Computed values

Compound, Space group, Case, Theory, Remark, Computed band gap [eV], experimental value
BF3, P3121, -, r2SCAN+D4, -, 9.38, -
Be2SiO4, I-42d, -, HSE06, -, 8.06, "Be2SiO4 (R-3): band gap 8.5 eV (single crystal, 300 K, estimate from VUV reflection and luminescence excitation spectra)"
AlGdLi₂S₄, I-42m, -, r2SCAN, -, 1.75, -
IrLaAsO, P4/nmm, -, r2SCAN, -, 0.00, -
Na2MnH2O, Cmc21, -, HSE06, -, 3.45, -
FeRbS₂, C2/c, -, r2SCAN+rVV10, -, 1.26, -
K4PdP2S8, P-1, -, G0W0 with spin-orbit coupling, -, 3.51, -
CrInSe₂, Fd-3m, -, r2SCAN, -, 0.00, -
CoBaN, P6₃/mmc, -, r2SCAN, -, 0.94, -
Al₂Ga₂Na₂O₇, P1, spin-unpolarized, r2SCAN+U, -, 4.05, -
CsSnBr3, P4/mbm, -, HSE06, -, 0.92, -
ZrCaK₂Se₄, C2/m, -, HSE06, -, 1.59, -
Nb₂KRbO₆, P4/mmm, spin-unpolarized, r2SCANh, -, 2.67, -
BiSb2S2, C2/m, -, HSE06, -, 0.58, -
PtGeTe, Pca2₁, -, HSE06, -, 0.33, -
GdScTa2B6, Amm2, -, r2SCAN, -, 0.00, -
ordered K₀.₅Li₀.₅F, I-42d, -, r2SCAN, -, 7.43, -
GaLiS₂, P3₁21, -, HSE06, -, 3.80, "GaLiS2 (orthorhombic Pna21): band gap 4.15 eV (single crystal, optical absorption)"
CrCs₂F₄, P4/mmm, -, HSE06, -, 4.23, -
LuDyS₃, R3, -, HSE06, 4f levels left out, 3.07, -
Cs₄MoO₆, C2, -, HSE06, -, 2.53, -
SnHgCs₂Se₄, I-42m, -, HSE06, -, 2.42, -
ordered ZrI₀.₅Br₁.₅, Pm, -, HSE06, -, 1.08, -
Lu₃Sb₅O₁₂, I-43m, -, r2SCANh, -, 4.25, -
NbRhCa₂O₆, P2₁/c, -, HSE06, -, 1.26, -
Fe₂BaRaO₅, Immm, -, r2SCAN, -, 0.90, -
TlLi₂, R-3m, -, r2SCAN, -, 0.00, -
Cu₂YNaO₄, P4/mmm, -, r2SCAN+rVV10, -, 0.22, -
TiCrRuGe, F-43m, -, PBE, -, 0.00, -
ReNa₄N₃, Cc, -, HSE06, -, 3.71, -
HgAu2SiTe4, I-4, -, r2SCAN+rVV10, -, 0.94, -
TaTlTe₃, P6₃/mmc, -, HSE06, -, 0.00, -